{"compound": "orthorhombic GeO4Sr2", "space_group": "Ama2", "system": "Y_Sr defect (15-fold site), 1 out of 8", "method": "HSE06 hybrid DFT", "calculated widest gap in the density of states around EF [eV]": 2.752, "calculated E_LUMO − E_HOMO [eV]": 1.525, "net spin magnetization integrated over the cell [μ_B]": 1, "largest on-site spin moment [μ_B]": 0.185}
{"compound": "orthorhombic GaN6Sc5", "space_group": "Pmmm", "method": "N12", "calculated widest gap in the density of states around EF [eV]": 0.218, "calculated E_LUMO − E_HOMO [eV]": 0.218}
{"compound": "tetragonal AgGa2LiS4", "space_group": "I-4", "method": "HSE06 hybrid DFT", "calculated widest gap in the density of states around EF [eV]": 3.247, "calculated E_LUMO − E_HOMO [eV]": 3.247}
{"compound": "PtS", "space_group": "P42/m", "system": "Ca substituting for Pt (site 1 of 3), 1 in 16", "method": "DSH", "calculated widest gap in the density of states around EF [eV]": 1.009, "calculated E_LUMO − E_HOMO [eV]": 1.009, "measured": "undoped PtS (P42/mmc): band gap = 1.4 eV (powder, diffuse reflectance)"}
{"compound": "FeSi-type RuSi", "method": "MN12-SX", "calculated widest gap in the density of states around EF [eV]": 1.013, "calculated E_LUMO − E_HOMO [eV]": 1.013, "measured": "band gap = 0.26 eV (electrical transport)"}
{"compound": "orthorhombic BH3S", "space_group": "Pmc21", "system": "Se_S defect, 1 out of 12", "method": "HSE06+D3", "calculated widest gap in the density of states around EF [eV]": 5.961, "calculated E_LUMO − E_HOMO [eV]": 5.961}
{"compound": "tetragonal ordered In0.875Al0.125As", "space_group": "I-4m2", "method": "r2SCAN meta-GGA", "calculated widest gap in the density of states around EF [eV]": 0.348, "calculated E_LUMO − E_HOMO [eV]": 0.348}
{"compound": "tetragonal Al2As7Ga2In3", "space_group": "I-4m2", "method": "WC", "calculated widest gap in the density of states around EF [eV]": 0.279, "calculated E_LUMO − E_HOMO [eV]": 0.279}
{"compound": "tetragonal Bi2CsMg2Rb", "space_group": "P4mm", "system": "Rb_Cs^0 defect, 48 atoms per supercell", "method": "HSE06 hybrid DFT", "calculated widest gap in the density of states around EF [eV]": 0.912, "calculated E_LUMO − E_HOMO [eV]": 0.912}
{"compound": "hexagonal CCuNS", "space_group": "P63mc", "method": "r2SCAN+D3(BJ)", "calculated widest gap in the density of states around EF [eV]": 2.097, "calculated E_LUMO − E_HOMO [eV]": 2.097, "measured": "band gap = 3.6 eV"}
{"compound": "trigonal Cd2PbSTe2", "space_group": "P3m1", "system": "V_S^0 defect, 24 atoms per supercell", "method": "r2SCAN+rVV10", "remark": "doubtful: it relaxed to a cell whose proportions differ from the given one's by over 8%", "calculated widest gap in the density of states around EF [eV]": 0.977, "calculated E_LUMO − E_HOMO [eV]": 0.396}
{"compound": "monoclinic CuO3S", "space_group": "C2/m", "system": "Se_O defect (2-fold site), 1 out of 18", "method": "HSE06+D3(BJ)", "remark": "doubtful", "calculated widest gap in the density of states around EF [eV]": 2.408}
{"compound": "tetragonal ordered Ge0.375Si0.625", "space_group": "P-4m2", "system": "H_i^0 defect, 32 atoms per supercell", "method": "HSE06 hybrid DFT", "calculated widest gap in the density of states around EF [eV]": 0.728, "calculated E_LUMO − E_HOMO [eV]": 0.000}
{"compound": "MgCdSi2P4", "space_group": "I-4", "method": "evGW0@r2SCAN", "calculated widest gap in the density of states around EF [eV]": 2.003, "calculated E_LUMO − E_HOMO [eV]": 2.003}
{"compound": "rhombohedral MgO6V2Zr", "space_group": "R3", "system": "Sn_V defect (site 1 of 2), 1 out of 8", "method": "HSE06 hybrid DFT", "remark": "doubtful", "calculated widest gap in the density of states around EF [eV]": 1.582}
{"compound": "CaO", "system": "Te_Ca defect, 1 out of 16", "method": "HISS", "remark": "doubtful: the run may have ended in a false, metastable or unconverged electronic or spin state", "calculated widest gap in the density of states around EF [eV]": 2.108, "calculated E_LUMO − E_HOMO [eV]": 2.108, "net spin magnetization integrated over the cell [μ_B]": 2, "largest on-site spin moment [μ_B]": 0.565, "measured": "undoped CaO (rocksalt, Fm-3m): band gap = 6.9 eV"}
{"compound": "tetragonal Cu2LuO2ScSe2", "space_group": "P4mm", "system": "V_Lu^0 defect, 32 atoms per supercell", "method": "HSE06 hybrid DFT", "remark": "doubtful: the run may have ended in a false, metastable or unconverged electronic or spin state", "calculated widest gap in the density of states around EF [eV]": 2.197, "calculated E_LUMO − E_HOMO [eV]": 0.000}
{"compound": "AgAuCl4", "system": "Mg_Ag defect in a sheet, 1 out of 6", "method": "GAM", "calculated widest gap in the density of states around EF [eV]": 0.882, "calculated E_LUMO − E_HOMO [eV]": 0.000}
{"compound": "monoclinic ordered Si0.5Ge0.4Sn0.1", "space_group": "Cm", "system": "Ga_Sn defect, 1 out of 5", "method": "HSE06 hybrid DFT", "remark": "doubtful: the k-mesh, or the interpolation on it, may be too coarse", "calculated widest gap in the density of states around EF [eV]": 0.601}
{"compound": "rhombohedral Br3LiSn", "space_group": "R3c", "method": "GW (G0W0 from r2SCAN)", "calculated widest gap in the density of states around EF [eV]": 4.693, "calculated E_LUMO − E_HOMO [eV]": 4.693}
{"compound": "monoclinic B7Mg", "space_group": "C2/m", "system": "Be_Mg defect (2-fold site), 1 out of 8", "method": "DD-RSH-CAM", "calculated widest gap in the density of states around EF [eV]": 1.945, "calculated E_LUMO − E_HOMO [eV]": 1.945, "measured": "undoped B7Mg (Imma): band gap = 1.9 eV (single crystal, UV-vis spectroscopy)"}
{"compound": "scheelite-type ScVO4", "space_group": "I41/a", "system": "As substituting for V, 1 in 8", "method": "HSE06 hybrid DFT", "calculated widest gap in the density of states around EF [eV]": 4.112, "calculated E_LUMO − E_HOMO [eV]": 4.112, "measured": "undoped ScVO4 (I41/amd): optical gap = 3.49 eV (77 K, lowest band of the luminescence excitation spectrum)"}
{"compound": "GaAl3P4", "space_group": "Pmm2", "system": "Zn substituting for Al (site 1 of 2), 1 in 12", "method": "vdW-DF-C09", "calculated widest gap in the density of states around EF [eV]": 1.455, "calculated E_LUMO − E_HOMO [eV]": 0.000}
{"compound": "monoclinic CsI6Ta", "space_group": "C2/c", "system": "V_I^0 defect (site 1 of 3), 32 atoms per supercell", "method": "HSE06 hybrid DFT", "calculated widest gap in the density of states around EF [eV]": 1.064, "calculated E_LUMO − E_HOMO [eV]": 0.565, "net spin magnetization integrated over the cell [μ_B]": 1, "largest on-site spin moment [μ_B]": 0.718}
{"compound": "monoclinic LaTaO4", "space_group": "P21/c", "system": "C substituting for O (site 3 of 4), 3.12% C", "method": "RS-DDH", "calculated widest gap in the density of states around EF [eV]": 2.945, "calculated E_LUMO − E_HOMO [eV]": 2.945, "net spin magnetization integrated over the cell [μ_B]": 2, "largest on-site spin moment [μ_B]": 0.718}
{"compound": "β-Lu2O7Si2", "system": "Cu_Si defect, 1 out of 6", "method": "GAM", "calculated widest gap in the density of states around EF [eV]": 3.735, "calculated E_LUMO − E_HOMO [eV]": 0.492, "measured": "undoped Lu2O7Si2 (C2/m): optical gap = 7.15 eV (10 K, exciton peak in synchrotron VUV luminescence excitation)"}
{"compound": "tetragonal AsCa2K2P", "space_group": "P4mm", "system": "H_i^0 defect, 24 atoms per supercell", "method": "DD-r2SCANH", "remark": "doubtful", "calculated widest gap in the density of states around EF [eV]": 1.252}
{"compound": "Li2MgCl4", "space_group": "Cmmm", "method": "HSE06 hybrid DFT", "calculated widest gap in the density of states around EF [eV]": 7.351, "calculated E_LUMO − E_HOMO [eV]": 7.351}
{"compound": "orthorhombic Br3Cu2Rb", "space_group": "Cmcm", "system": "Cu_i^0 defect, 24 atoms per supercell", "method": "DFT-LDA", "remark": "doubtful: the moment doesn't fit the electron count, so bands are partly filled on this k-mesh", "calculated widest gap in the density of states around EF [eV]": 0.702, "calculated E_LUMO − E_HOMO [eV]": 0.000}
{"compound": "monoclinic Pb3S4Sn", "space_group": "Pm", "system": "Bi_Sn defect, 1 out of 4", "method": "HSE06 hybrid DFT", "calculated widest gap in the density of states around EF [eV]": 0.306, "calculated E_LUMO − E_HOMO [eV]": 0.000}
{"compound": "scheelite CaO4W", "method": "PBEsol0", "calculated widest gap in the density of states around EF [eV]": 6.564, "calculated E_LUMO − E_HOMO [eV]": 6.564}
{"compound": "rhombohedral Al5AsP3Sb", "space_group": "R3m", "method": "HSE06 hybrid DFT", "calculated widest gap in the density of states around EF [eV]": 0.727, "calculated E_LUMO − E_HOMO [eV]": 0.727}